First-principles data

In experiments on FeCO3 (R-3c), the volume is 9.75 Å³/atom (diffraction). At the DFT-PBEsol level, siderite (iron carbonate) (R-3c, rhombohedral) shows an atomic volume of 9.4 Å³/atom.

At the PET-OMat-S (machine-learned potential) level, GeSiW (Cmcm, orthorhombic) shows an atomic volume of 14.5 Å³/atom.